Calculated properties

crystal & space group & lab value & functional & result \\
\hline
Ta$_{2}$O$_{3}$(C$_{2}$O$_{4}$)$_{2}$ & C2/m & - & r²SCAN & ε$_{inf}$ 3.29 \\
Li$_{2}$AgF$_{3}$ & P$\bar{3}$m1 & - & HSE06 & calculated VBM–CBM gap 3.92 eV \\
InBr & P2$_{1}$3 & - & r2SCAN, without spin-orbit coupling & electron band mass 0.75 m_0 \\
TlF & P4/nmm & volume = 21.91 Å³/atom (diffraction) & r2SCAN+rVV10 & mean atomic volume 20.3 Å³ per atom \\
NaHg & I213 & NaHg (Cmcm): volume = 25.26 Å³/atom (diffraction) & r²SCAN & mean atomic volume 24.8 Å³ per atom \\
KHgCl & P4/nmm & - & r2SCAN+rVV10 & mean atomic volume 29.0 Å³ per atom \\
Dy$_{3}$InN & Pm$\bar{3}$m & volume = 21.92 Å³/atom (diffraction) & r²SCAN & mean atomic volume 22.0 Å³ per atom \\
RaHfS3 & I4/mcm & - & HSE06 & calculated minimum direct band gap 1.85 eV \\
LiCaYN$_{2}$ & P3m1 & - & r2SCAN+rVV10 & minimum optical phonon frequency at q = 0 136 1/cm; top of the phonon spectrum at Γ with the LO–TO correction applied 623 1/cm; average polar-mode frequency ⟨ω⟩ 269 1/cm \\
LuHI$_{2}$ & R3m & - & HSE06 & calculated VBM–CBM gap 3.73 eV \\
Re2Sb4O13 & P-1 & - & r2SCAN+rVV10 & ω$_{max}$(Γ) without LO-TO splitting 1002 1/cm; scattering efficiency S of the strongest band at Raman shifts from 700 to 1400 cm⁻¹ 594.5 10⁻⁹ per cm and steradian; differential Raman cross-section per unit volume summed over all non-LO lines between 700 and 1400 cm⁻¹ 847.2 10⁻⁹ per cm and steradian; integrated intensity of the strongest Raman peak between 700 and 1400 cm⁻¹ relative to the whole spectrum 23 % \\
YAuO$_{2}$ & R$\bar{3}$m & - & r2SCAN+rVV10 & ρ 8.09 g/cm3; signed distance to the hull of all other phases (positive above) 90 meV atom⁻¹; energy of cohesion 5.92 eV per atom \\